DFT results

Within r²SCAN, Hf2TiZr6Ag3 intermetallic in Cmmm (under biaxial strain of +3% in the (001) plane) is found to have a cell volume per atom of 21.3 Å³/atom.
Rb2HfCl2I4 in C2/m was studied in mBEEF (remark: doubtful), where its electron band mass equals 1.80 m0.
spinel Ge3N4 (at 10 GPa) was studied in LDA, where its mean clamped-ion dielectric constant equals 6.577, its zero-frequency electronic refractive index (directional average) equals 2.565 and its optical anisotropy Δn (ne − no) equals 0.000. In the lab, Ge3N4 (Fd-3m) at ambient pressure shows a refractive index of 2.4 (Brillouin scattering combined with laser ultrasonics).
Within r²SCAN, WPd4 in I4/mmm (remark: without LO-TO splitting) is found to have an ω_max(Γ) of 204 1/cm.
MoCu2 intermetallic in I4/mmm (using the NbCu2 cell parameters) was studied in LDA+SOC, where its average DOS within approximately ±0.2 eV of the Fermi level equals 0.675 states/eV per atom and its Fermi-surface average of vF equals 4.919 10⁵ m/s.
Ni2SnSb (nickel tin antimonide) in P-6m2 was studied in HSE, where its cell volume per atom equals 16.8 Å³/atom.
Within rMS-RPBEl, TaAu in Pmmn is found to have a cell volume per atom of 17.3 Å³/atom.
In2AlP2As in Cm was studied in GGA-PBEsol (remark: doubtful), where its mean clamped-ion dielectric constant equals 10.88, its Tr(κL)/3 at 300 K equals 18.72 W/(m·K), its average lattice thermal conductivity of the isotopically pure crystal at 300 K equals 18.75 W/(m·K) and its zero-frequency electronic refractive index (directional average) equals 3.299.
Within GGA-PBEsol, Ga7P4Sb3 in R3m is found to have an elastic constant C44 of 34.51 GPa, a νH of 0.263, a Vickers hardness (empirical model) of 5.577 GPa, a longitudinal sound velocity vl (polycrystalline) of 4.830 km/s, a transverse wave speed cT in a polycrystalline solid of 2.741 km/s and a Debye temperature from elastic constants of 316.4 K.
Within LDA, In2Ge2Ga2TeSe5 in Amm2 (remark: doubtful: it includes the strain energy of another functional's geometry) is found to have a ΔEf of -0.32 eV/atom.
Within SOGGA, Cd4SnTe5 in R-3m (on the lattice of Pb4SnTe5) is found to have an average DOS within approximately ±0.2 eV of the Fermi level of 0.239 states/eV per atom.
Within r²SCAN, CSi9 in I-4 is found to have a computed direct band gap of 1.358 eV.
Within HSE, ScSi2TaO8 in I-4 is found to have a computed direct band gap of 5.307 eV.
Within GGA-PBEsol, ordered Mg0.5Zn0.5BeS2 in P-42m (under biaxial strain of +2% in the (001) plane) (remark: without LO-TO splitting) is found to have an ω_max(Γ) of 540 1/cm.
ScNbO4 in I41/a was studied in MACE-MPA-0 (machine-learned potential), where its lowest Γ-point phonon frequency excluding acoustic modes (imaginary reported as negative) equals 51.81 1/cm.
Sc6O (scandium oxide) in P-31m (-4.5% axial strain in the [0001] direction) was studied in AM05 (remark: without LO-TO splitting), where its ω_max(Γ) equals 385 1/cm.